First-principles data

We ran r2SCAN on Mg2GeO4 (space group I-42d) and found that its volume per atom is 12.1 Å³/atom. Experimentally, Mg2GeO4 (Fd-3m) has a volume of 10.01 Å³/atom (diffraction).
We ran r2SCAN on ScAsS (space group P3m1, #156) and found that its volumetric mass density is 3.76 g/cm^3, its cohesive energy of the solid is 4.78 eV/atom and its DOS at E$_F$ is 0.222 per eV per atom.
When ordered Hf$_{0.5}$Ti$_{1.5}$Sn$_3$O$_{10}$ (space group Cmmm, #65) is calculated with TASK, the theoretical energy difference ΔE$_g$ between the smallest direct and fundamental band gaps in TASK is 0.00 eV.
We ran r²SCAN+rVV10 on Sc4SbTe3 (space group Pm-3m) and found that its shear modulus is 38 GPa and its Young's modulus is 96 GPa.
When Ca3MgPd2Ag (space group Cmcm) is calculated with PBEsol, the room-temperature resistivity is 14.5 μΩ cm.
When NiNa$_5$O$_4$ (space group Pbca, #61) is calculated with r2SCAN, the volumetric mass density is 2.82 g/cm^3, the energy relative to the most stable decomposition products is 60 meV atom⁻¹ and the cohesive energy of the solid is 3.47 eV/atom.
We ran HSE06 on Be$_2$ClF$_7$ (space group Cc, #9) and found that its theoretical E$_{gap}$ is 5.98 eV.
When AgPd2Al5O8(OH)2 (space group P2/m) is calculated with r2SCAN, the reflectance difference between polarizations at 555 nm is 9 points.
We ran r2SCAN on AgTlI$_2$ (space group I4/mcm, #140) and found that its optical dielectric constant calculated with r2SCAN is 6.13.
When ordered Mg$_{0.5}$Zn$_{0.5}$BeTe$_2$ (space group I$\bar{4}$, #82) is calculated with r2SCAN, the optical dielectric constant calculated with r2SCAN is 6.65.
We ran r²SCAN+rVV10 on PHF$_4$ (space group P2$_1$/c, #14) and found that its shear modulus is 7 GPa and its Young's modulus is 19 GPa.
When O'3-NaNiO2 (space group C2/m) is calculated with r²SCAN+U, the magnetization M is 0.00 Bohr magnetons per atom.